First-principles data

Crystal, Space group, Case, Functional, Computed lowest direct band-gap energy E_dir [eV], lab value
CuAu-ordered GaP0.5As0.5, -, keeping the Al2PAs lattice, HSE03, 1.740, "GaP0.5As0.5 (alloy, F-43m): smallest direct gap = 2.04 eV (polycrystal, 1e+17 carriers per cm³, 300 K, electroreflectance)"
4H-ZnS, -, P63mc (form 2) before relaxation, WC, 2.405, band gap = 3.85 eV (4H)
ordered In0.5Ga0.5N, "P3m1, no. 156", "+2.4% equibiaxial strain in (0001), other strain components zero", HSE06@PBE, 1.121, "In0.5Ga0.5N (alloy, wurtzite, P63mc): band gap = 1.75 eV (film, 295 K, optical absorption)"
BiTeCl, -, "freestanding sheet, uniaxial strain of +1.6% parallel to the shortest primitive vector", HSE06+D3(BJ), 2.431, -
NbTaAlYO8, "P2, no. 3", -, HSEsol, 5.000, -
α-MoHg2O4, "C2/c, no. 15", "uniaxial [001] strain of +2.4%, laterally clamped", HSE06@PBE, 2.732, -
diamond cubic Si, "Fd-3m, no. 227", -, hybrid DFT (HSE06), 3.343, "smallest direct gap = 3.4 eV (298 K, at Γ)"
BiMgRb, "P4/nmm, no. 129", keeping the KMgBi lattice, DFT (PBEsol), 0.622, -
ordered Mg0.75Cd0.25F2, "Cmmm, no. 65", -, PBE0@PBE, 8.279, -
HfO2, P42/nmc, "+2.25% biaxial strain in the (001) plane, other dimensions held", HSE06@PBE, 6.323, "unstrained HfO2 (monoclinic, P21/c): smallest direct gap = 5.61 eV (powder, 300 K, diffuse reflectance)"
GeO, "Cmc21, no. 36", -, hybrid DFT (HSE06), 3.295, -
BaCaYTaO6, F-43m, -, PBE0@PBE, 5.897, -
HfS3, "P21/m, no. 11", -, HSE06@PBE, 2.065, "HfS3 (monoclinic ZrSe3-type, P21/m): smallest direct gap = 2.3 eV (nanostructure, UV-vis-NIR absorption)"
HfSnO4, Cmmm, -, DFT (LDA), 2.003, -
ordered Zr0.25Ti0.75O2, "Cm, no. 8", "ε_[100] = +2%, uniaxial", r2SCAN+rVV10, 3.033, -
ordered AlSe0.5S0.5, "P-6m2, no. 187", biaxially strained by +0.8% in the (0001) plane, PBEsol0, 3.788, -